DFT results

HfFeH6 (F-43m); r²SCAN; volume 7 Å^3/atom
MgCoO2 (Fd-3m); r²SCAN+U; volume 9 Å^3/atom
LiPdF3 (R3c); HSE06; E_f -2.0 eV atom⁻¹
CuNiO2 (C2/m); HSE06; volume 10 Å^3/atom
La4Pt11Au3 (R-3m); r²SCAN; volume 20 Å^3/atom
C2F (P-3m1); r²SCAN+rVV10; E_f -0.6 eV atom⁻¹
YMgAl (P-62m); r²SCAN; modulus of rigidity (G) 47.6 GPa; Young's modulus E 113 GPa
Cs2PbSnI6 (Fm-3m); r²SCAN; volume 50 Å^3/atom
YHBr2 (P6_3/mmc); PBE; mass density 4.03 g cm⁻³; energy above the convex hull of competing phases -34 meV per atom; crystal binding energy relative to isolated atoms 3.85 eV atom⁻¹
Fr5Co2O7 (Fmmm); r²SCAN+U; total magnetic moment per atom 0.0 μ_B/atom
Pr4MnFe3Si4 (P-4m2); r²SCAN; mass density 6.12 g cm⁻³; energy above the convex hull of competing phases 59 meV per atom; electronic DOS g(E_F) 0.76 per eV per atom
PaCl4F (I4/m); r²SCAN; volume 31 Å^3/atom
Co3PdF12 (P-1); r²SCAN+U; volume 12 Å^3/atom
layered LiCrO2; HSE06; E_f -2.3 eV atom⁻¹
NbIn2 (P4/nmm); r²SCAN; E_f 0.1 eV atom⁻¹
hieratite (K2SiF6); PBE; calculated bandgap 7.2 eV; vs measured: optical gap = 9.6 eV (powder, 7.3 K, exciton peak in synchrotron VUV luminescence excitation spectrum)